Simulation summary

LaLuSbBi (R3m) / r2SCAN meta-GGA / volume 32.4 A^3/atom
Pt3Ag (Pmm2) / HISS / volume 15.6 A^3/atom [measured: Pt3Ag (Pm-3m): volume 14.83 Å³/atom (diffraction)]
cubic LuPt2Al (Fm-3m) / HSE12s / volume 17.3 A^3/atom
cubic Mo3Zn (Pm-3n) / HISS / volume 14.7 A^3/atom
monoclinic MoP2 (C2/m), uniaxially strained by +2.4% along [001] / r2SCAN meta-GGA / volume 14.8 A^3/atom
GeH2 (Pnma) / MACE-MPA-0 (machine-learned potential) (remark: doubtful: it relaxed to a cell whose proportions differ from the given one's by over 8%) / volume 14.3 A^3/atom
moncheite (PtTe2), under biaxial strain of -1% in the (0001) plane / PET-OMat-S (machine-learned potential) / volume 26.0 A^3/atom [measured: unstrained PtTe2 (P-3m1): volume 24.43 Å³/atom (diffraction)]
MgTiHgGa (Pmmm) / rMS-RPBEl / volume 18.0 A^3/atom
rhombohedral Ta3In2Se6 (R32) / PET-MAD-S 1.6 (machine-learned potential) / volume 24.2 A^3/atom
orthorhombic SnPtO4 (Cmmm), under biaxial strain of +0.75% in the (100) plane / rev-vdW-DF2 / volume 11.9 A^3/atom
TiAg (Pm-3m) / PET-OMat-S (machine-learned potential) / volume 17.7 A^3/atom [measured: TiAg (P4/mmm): volume 17.17 Å³/atom (diffraction)]
CaYAg2Ga4 (Amm2) / r2SCAN meta-GGA / volume 19.6 A^3/atom